First-principles data

| formula | space group | system | experiment | functional | remark | result |
|---|---|---|---|---|---|---|
| F$_{3}$SnTl | Cm, No. 8 | - | - | r2SCAN+rVV10 | - | heat of formation -2.25 eV per atom |
| I$_{4}$PtRa$_{3}$ | P6$_{3}$/m, No. 176 | - | - | r2SCAN+rVV10 | - | ρ$_{calc}$ 6.89 g/cm3; energy above the convex hull of competing phases 80 meV atom⁻¹; atomization energy per atom 3.77 eV per atom |
| Cl$_{2}$CuNa$_{3}$Se | P4/nmm, No. 129 | - | - | hybrid DFT (HSE06) | - | computed band gap 1.85 eV |
| CuFeO$_{5}$P | C2/c, No. 15 | - | - | a learned potential, which relaxed it where DFT didn't | - | average atomic volume at the MLIP-relaxed geometry 10.83 A^3/atom; MLFF formation energy at the MLFF-optimized geometry -1.880 eV per atom; MLIP E$_{hull}$ (MLIP-relaxed structure) 17 meV atom⁻¹ |
| Rb4SnCl6 | R-3c | - | - | r2SCAN+rVV10 | - | magnetic moment per atom 0.00 μB/atom |
| CsRbCl2 | P4/mmm | - | - | hybrid DFT (HSE06) | - | computed smallest direct gap 6.63 eV |
| Mg5V4O9 | Immm | - | - | DFT (r2SCAN) | - | magnetic moment per atom 0.00 μB/atom |
| Co$_{2}$Cs$_{3}$F$_{10}$ | Pm, No. 6 | - | - | r2SCAN+U | the magnetic order is undecided | magnetic moment per atom 0.20 μB/atom |
| Cu$_{2}$Mn$_{3}$Pt$_{5}$ | P4/m, No. 83 | - | - | DFT (r2SCAN) | - | magnetic moment per atom 0.00 μB/atom |
| BiTi$_{2}$ | I4/mmm, No. 139 | - | - | DFT (r2SCAN) | - | heat of formation -0.25 eV per atom |
| As$_{2}$HgNa$_{4}$ | P6$_{3}$/mmc, No. 194 | - | - | r2SCAN+rVV10 | - | computed smallest direct gap 0.92 eV |
| CuMn$_{2}$O$_{4}$ | Imma, No. 74 | - | CuMn2O4 (Fd-3m): density 5270 kg/m³ | DFT (r2SCAN) | - | ρ$_{calc}$ 5.45 g/cm3 |
| F$_{2}$I$_{2}$Th | I$\bar{4}$2d, No. 122 | - | - | r2SCAN+rVV10 | - | volume 26.1 A^3/atom |
| tetragonal Heusler FeRh$_{2}$Sb | - | - | FeRh2Sb (phase not stated): saturation moment per atom 0.7 μB (77 K, in 7 kOe) | DFT (r2SCAN) | - | maximum local moment m$_{max}$ 3.21 μB; volume magnetization μ$_{0M}$ 0.70 T; magnitude of the spin polarization at the Fermi level 36 %; min(E$_{non}$-FM) − E$_{FM}$ 41 meV per magnetic atom |
| PrZnSb2 | P4/nmm | - | - | r2SCAN+rVV10 | 4f moments left out | magnetic moment per atom 0.00 μB/atom |
| AlCr$_{3}$O$_{6}$ | C2, No. 5 | - | - | r2SCAN+U | - | max. AM spin splitting 0.14 eV; E(lowest non-altermagnetic order) − E(lowest altermagnetic order) 7.3 meV per magnetic atom |
| BaHgMgP$_{2}$ | P3m1, No. 156 | - | - | r2SCAN+rVV10 | - | magnetic moment per atom 0.00 μB/atom |
| As$_{2}$BLi$_{3}$Se$_{8}$ | I$\bar{4}$, No. 82 | - | - | DFT (r2SCAN) | - | volume 23.4 A^3/atom |
| O$_{2}$Si | I$\bar{4}$2d, No. 122 | - | O2Si (P42/mnm): optical gap 8.75 eV (single crystal, 290 K, optical absorption threshold); O2Si (hexagonal quartz-like): density 2.65 g/cm³ | r2SCAN0 | - | computed smallest direct gap 8.84 eV; ρ$_{calc}$ 2.23 g/cm3; energy above the convex hull of competing phases -393 meV atom⁻¹ |
| KAlS2 | I-4m2 | - | - | r2SCANh | - | volume 22.6 A^3/atom |
| BiK$_{2}$Tl | Fm$\bar{3}$m, No. 225 | - | - | hybrid DFT (HSE06) | - | computed smallest direct gap 0.89 eV |
| B$_{11}$CRb$_{2}$ | P4mm, No. 99 | - | - | DFT (r2SCAN) | - | B p partial density of states at the Fermi level 0.134 per eV per atom of any kind |
| NbNiPt | Ama2 | no spin | - | DFT (r2SCAN) | - | bulk elastic modulus 232 GPa |
| LiB2O2N | Cc | - | - | DFT (r2SCAN) | - | magnetic moment per atom 0.00 μB/atom |